DFT results

Q: What does DFT (LDA) give for a neutral Sb antisite on the Ga site in AlGaSb2 in P3m1 (36-atom supercell, referenced to the pure elements) (remark: doubtful: it includes the strain energy of another functional's geometry)?
A: The formation energy is 1.35 eV.

Task: estimate the DFT-PBE result for a neutral native Ti interstitial in F6K2Ti in P-3 (27-atom simulation cell).
Answer: net spin moment of the cell 2 μB and largest spin moment on one atom 0.506 μB

Q: What does DFT-PBE give for a neutral Y vacancy in Y2GeSiO7 in Cm (33-atom cell)?
A: The calculated widest gap near the Fermi level is 4.039 eV and the calculated gap between filled and empty levels is 0.000 eV.

Q: What does DFT-r2SCAN give for a free-standing 2D crystal of Ga2InTe3?
A: The electron affinity is 3.74 eV.

Q: What does MACE-MPA-0+D3(BJ) (machine-learned potential) give for AlIn2Ga9Se3S9 in P31m?
A: The volume is 23.7 Å³/atom.

Q: What does vdW-DF-cx give for a free-standing 2D crystal of C in R-3m (5-layer)?
A: The cleavage energy is 0.49 J/m2.

Q: What does DFT-PBEsol give for AsPS4Sb4 in Cm?
A: The volume is 22.8 Å³/atom.

Q: What does PET-OMat-S (machine-learned potential) give for the (11-20) surface of FeLa2O6Sc in P-6m2 (slab thickness = 5.7 Å) (remark: not the ground state)?
A: The surface energy is 0.76 J/m2.

Q: What does HSEsol give for S substituting for P (site 1 of 3) in Al2PAs in Pm (16.7% S)?
A: The calculated widest gap near the Fermi level is 1.741 eV and the calculated gap between filled and empty levels is 0.000 eV.

Task: estimate the DFT-PBE result for a free-standing 2D crystal of Hf3S5Se.
Answer: electron affinity 5.02 eV

Task: estimate the DFT (LDA) result for rhombohedral GeSe in R3m.
Answer: calculated band gap 0.27 eV
When GeSe (Pnma) is measured, the band gap is 1.13 eV (single crystal, room-temperature absorption).

Q: What does DFT-PBE give for Hf substituting for Sc (site 2 of 3) in Sc2AlN3 in P2/m (1 in 8)?
A: The lattice constant a is 5.406 Å, the lattice constant b is 3.105 Å, the lattice constant c is 7.609 Å, the mean distance from the doped site to its 6 nearest neighbours is 2.188 Å and the change in volume per atom is 0.130 %.

Task: estimate the DFT-PBE result for the (100) surface of MnP-type GeNi (slab thickness = 8.0 Å).
Answer: density of states within about 0.2 eV of the Fermi level 0.575 states/eV per atom

Q: What does PBE+SOC give for a (110)-cut slab of Cs (thickness of about 8 Å, with substitution of the outermost Cs by Ba)?
A: The work function is 0.72 eV.

Q: What does DFT (LDA) give for Ga3N8Nb3 in P-6?
A: The lattice constant a is 8.343 Å, the lattice constant c is 3.267 Å, the density is 5.059 g/cm³, the mean distance to the nearest neighbour is 1.875 Å and the mean distance from Ga to its 4 nearest neighbours is 1.924 Å.

Task: estimate the PBE0@PBE result for the (11-20) surface of CsFLaN in R3m (slab thickness = 3.9 Å).
Answer: electron affinity 0.76 eV

Task: estimate the PET-OMat-S (machine-learned potential) result for the (11-20) surface of AlAsInSb in R3m (slab thickness = 8.6 Å).
Answer: surface energy 0.34 J/m2

Task: estimate the DFT-PBE result for the (11-20) surface of 4H-SZn (slab thickness = 3.8 Å).
Answer: mean distance to the nearest neighbour 2.265 Å, distance between the film's outermost nuclei 2.231 Å and shortest distance between two atoms 2.264 Å

Q: What does DFT-r2SCAN give for a neutral vacancy on the Hf sublattice (next to 6 N) in CHf3N2 in P-3m1 (24-atom supercell, referenced to the pure elements) (remark: doubtful)?
A: The formation energy is 2.56 eV.

Q: What does DFT-PBE give for Hf4N5Zr in Immm?
A: The lattice constant a is 3.212 Å, the lattice constant b is 4.545 Å, the lattice constant c is 16.10 Å, the density is 12.37 g/cm³, the mean distance to the nearest neighbour is 2.258 Å and the shortest distance between two atoms is 2.241 Å.

Task: estimate the PBE0@PBE result for Al-site Ga in wurtzite AlN in P6_3mc (1 in every 24 substituted).
Answer: calculated widest gap near the Fermi level 6.135 eV and calculated gap between filled and empty levels 6.135 eV
Experiment gives undoped AlN (adamantine, P63mc) a band gap of 6.2 eV (300 K).

Task: estimate the DFT-r2SCAN result for a sheet of TaVO5 in P21/m (1 layer).
Answer: ionization energy 9.01 eV

Q: What does DFT-PBE give for AlGa2InSb4 in Cm?
A: The lattice constant a is 14.83 Å, the lattice constant b is 4.471 Å, the lattice constant c is 7.746 Å, the density is 5.045 g/cm³, the mean distance to the nearest neighbour is 2.709 Å and the β of the conventional cell is 100.0 °.

Task: estimate the DFT (LDA) result for the (110) surface of rock-salt NTi in Fm-3m (slab thickness = 6.0 Å).
Answer: work function 3.56 eV
When NTi (Fm-3m) is measured, the work function is 4.7 eV.

Q: What does DFT-PBE give for the (110) surface of Al2LiNi in Fm-3m (slab thickness = 8.3 Å)?
A: The mean distance to the nearest neighbour is 2.524 Å, the distance between the film's outermost nuclei is 8.477 Å and the shortest distance between two atoms is 2.398 Å.

Task: estimate the PW91 result for the (110) surface of AgSe in F-43m (slab thickness = 19.0 Å).
Answer: work function 5.83 eV

Q: What does PBEsol+D3 give for Cd2Te3Zn in Pm?
A: The volume is 31.5 Å³/atom.

Q: What does DFT-r2SCAN give for the (10-10) surface of anti-CdI2-type Ti2O in P-3m1 (10.3 Å film)?
A: The work function is 3.76 eV.

Q: What does r2SCAN+D3(BJ) give for a free-standing 2D crystal of Hf3S8Ti in P2/m (2-layer)?
A: The calculated smallest direct gap is 1.043 eV.

Q: What does PBE+rVV10L give for the (110) surface of NaLaO2 in I41/amd (6.8 Å film)?
A: The ionization energy is 3.72 eV.

Task: estimate the DFT-r2SCAN result for C-site Cl in B4C2La in Amm2 (1 in every 8 substituted).
Answer: density of states within about 0.4 eV of the Fermi level 0.111 states/eV per atom

Q: What does DFT-PBE give for a neutral N vacancy (site 3 of 4) in AlBN2 in Cm (under -0.5% of biaxial strain in the (001) plane (on the ordered crystal's own axes), 32-atom cell)?
A: The net spin moment of the cell is 0.999 μB and the largest spin moment on one atom is 0.155 μB.